BLYP gives CaF2-type CoSi2 a unit-cell edge length a of 5.435 Å. When CoSi2 (Fm-3m) is measured, a = 5.356 Å (CaF2 structure, 298 K).
SCAN predicts that orthorhombic YbCl2 (Pbca, no. 61) has a unit-cell edge length a of 6.635 Å, a length of lattice vector b of 13.084 Å and a c of 6.861 Å. Experiment gives it a = 6.7, b = 13.18, c = 6.96 Å (diffraction, on the paper's own axes).
SCAN gives zinc-blende BeS (F-43m) a unit-cell edge length a of 4.862 Å. In experiments on it, a = 4.86 Å (sphalerite, powder).
vdW-DF-cx predicts that L21 Ru2TiSi has a unit-cell edge length a of 5.950 Å. In the lab, it shows a = 5.96 Å (L2_1, powder, XRD Rietveld refinement).
LAK predicts that tetragonal PtHg (P4/mmm, no. 123) has a unit-cell edge length a of 3.092 Å and a c of 3.998 Å. In the lab, it shows a = 2.971, c = 3.825 Å (diffraction).
DFT-LDA predicts that ceria (CeO2) (Fm-3m, no. 225) has a unit-cell edge length a of 5.358 Å. In experiments on it, a = 5.4 Å (fluorite, powder, X-ray diffraction).
r²SCAN0 predicts that tetragonal LaOBr (P4/nmm, no. 129) has a unit-cell edge length a of 4.130 Å and a c of 7.630 Å. Experiment gives LaOBr (P4/nmm) a = 4.162, c = 7.381 Å (tetragonal layered, powder XRD).
LAK predicts that infinite-layer LaNiO2 has a unit-cell edge length a of 4.016 Å and a c of 3.403 Å. Measurements on it find a = 3.958, c = 3.363 Å (infinite-layer tetragonal, 300 K, powder XRD).
revPBE predicts that Ca4Al6WO16 (I-43m) has a unit-cell edge length a of 9.524 Å. When it is measured, a = 9.29 Å (diffraction).
HSE06+D3 gives cementite (Fe3C) (Pnma, no. 62) a unit-cell edge length a of 5.230 Å, a length of lattice vector b of 6.392 Å and a c of 4.699 Å. As measured, it has a = 5.09 Å (oP16, on the paper's own axes).
r²SCAN+D3 predicts that Tl2Ba2CaCu2O8 (I4/mmm) has a unit-cell edge length a of 3.830 Å and a c of 29.825 Å. In experiments on it, a = 3.85, c = 29.55 Å (2212, tetragonal).
GGA-PBEsol gives orthorhombic La2ZrS5 (Pnma, no. 62) a unit-cell edge length a of 11.299 Å, a length of lattice vector b of 8.186 Å and a c of 7.303 Å. In experiments on it, a = 11.478, b = 8.201, c = 7.38 Å (100 K, diffraction, on the paper's own axes).
HSE06+D3 predicts that Magnéli phase W10O29 has a unit-cell edge length a of 11.969 Å, a length of lattice vector b of 3.754 Å, a c of 23.536 Å and a β angle of 94.34 °. Measurements on it find a = 12.08, b = 3.782, c = 23.62 Å (polycrystal, powder X-ray diffraction, on the paper's own axes).
HSE gives cubic perovskite BaTiO3 a unit-cell edge length a of 3.977 Å. Experimentally, it has a = 4.012 Å (perovskite).
r²SCANh gives double perovskite Sr2YbNbO6 a unit-cell edge length a of 5.776 Å, a length of lattice vector b of 5.821 Å, a c of 9.993 Å and a β angle of 125.08 °. Measurements on Sr2YbNbO6 (P21/c) find a = 5.79, b = 5.817 Å (295 K, neutron powder diffraction, on the paper's own axes).
HSE gives YAu2 (I4/mmm) a unit-cell edge length a of 3.731 Å and a c of 9.021 Å. When YAu2 (I4/mmm) is measured, a = 3.691, c = 8.959 Å (MoSi2 type).
r²SCAN+D4 gives RbFeMo2O8 (P-3m1) a unit-cell edge length a of 5.689 Å and a c of 7.369 Å. As measured, it has a = 5.69, c = 7.48 Å.
r²SCAN gives chalcopyrite ZnSiAs2 (I-42d, no. 122) a unit-cell edge length a of 5.606 Å and a c of 10.926 Å. Experiment gives ZnSiAs2 (I-42d) a = 5.61, c = 10.88 Å (chalcopyrite, 298 K).
r²SCAN+D3 predicts that Cs2CuNbSe4 (Fddd) has a unit-cell edge length a of 5.777 Å, a length of lattice vector b of 14.504 Å and a c of 25.303 Å. Experiment gives it a = 5.804, b = 14.486, c = 25.418 Å (293 K, X-ray diffraction, on the paper's own axes).
BEEF-vdW predicts that ferroelectric NaNO2 has a unit-cell edge length a of 3.631 Å, a length of lattice vector b of 5.495 Å and a c of 5.652 Å. In the lab, it shows a = 3.642, b = 5.375, c = 5.653 Å (diffraction, on the paper's own axes).
r²SCAN+D3 gives smithsonite (ZnCO3) a unit-cell edge length a of 4.644 Å and a c of 14.881 Å. Experimentally, ZnCO3 (R-3c) has a = 4.653, c = 15.026 Å (smithsonite).
revPBE+D3 gives zircon-type ZrSiO4 a unit-cell edge length a of 6.627 Å and a c of 6.013 Å. When ZrSiO4 (I41/amd) is measured, a = 6.604, c = 6.006 Å (zircon, natural, annealed 1 h at 1100 C in borate flux, X-ray powder diffraction).
vdW-DF3-opt2 predicts that CsErZnTe3 (Cmcm) has a unit-cell edge length a of 4.350 Å, a length of lattice vector b of 16.647 Å and a c of 11.509 Å. As measured, CsErZnTe3 (Cmcm) has a = 4.36, b = 16.706, c = 11.534 Å (153 K, diffraction, on the paper's own axes).
vdW-DF-cx gives B2 ScCu (Pm-3m, no. 221) a unit-cell edge length a of 3.217 Å. Experiment gives ScCu (Pm-3m) a = 3.257 Å (experimental lattice constant quoted from earlier work).
r²SCAN predicts that Cs2Ag2TiS4 (P42/mcm) has a unit-cell edge length a of 6.069 Å and a c of 13.835 Å. In the lab, Cs2Ag2TiS4 (P42/mcm) shows a = 6.024, c = 13.566 Å (153 K, X-ray diffraction).
r²SCAN gives Tl2Cu2SnS4 (Ibam) a unit-cell edge length a of 5.290 Å, a length of lattice vector b of 11.503 Å and a c of 13.614 Å. When Tl2Cu2SnS4 (Ibam) is measured, a = 5.379, b = 11.268, c = 13.413 Å (175 K, diffraction, on the paper's own axes).
revPBE predicts that Cr2AlC MAX phase (P6_3/mmc, no. 194) has a unit-cell edge length a of 2.863 Å and a c of 12.791 Å. As measured, it has a = 2.86, c = 12.8 Å.
AM05 predicts that monoclinic K2CuIn3Se6 (C2/c, no. 15) has a unit-cell edge length a of 11.533 Å, a length of lattice vector b of 11.550 Å, a c of 21.553 Å and a β angle of 97.85 °.
GGA-PBE predicts that monoclinic Na2CdGe2S6 (Cc, no. 9) has a unit-cell edge length a of 7.473 Å, a length of lattice vector b of 12.821 Å, a c of 11.798 Å and a β angle of 99.11 °.
LAK predicts that α-Rh2O3 has a unit-cell edge length a of 5.219 Å and a c of 14.057 Å. Experiment gives it a = 5.108, c = 13.81 Å (powder).
SCAN predicts that alpha-MnMoO4 (C2/m, no. 12) has a unit-cell edge length a of 10.444 Å, a length of lattice vector b of 9.443 Å, a c of 7.124 Å and a β angle of 106.80 °. Experiment gives it a = 10.469, b = 9.516, c = 7.143 Å (single crystal, single-crystal X-ray diffraction, on the paper's own axes).
r²SCANh predicts that alpha-BeCl2 (Ibam) has a unit-cell edge length a of 5.407 Å, a length of lattice vector b of 10.074 Å and a c of 5.224 Å. In experiments on BeCl2 (Ibam), a = 5.285, b = 9.807, c = 5.227 Å (diffraction, on the paper's own axes).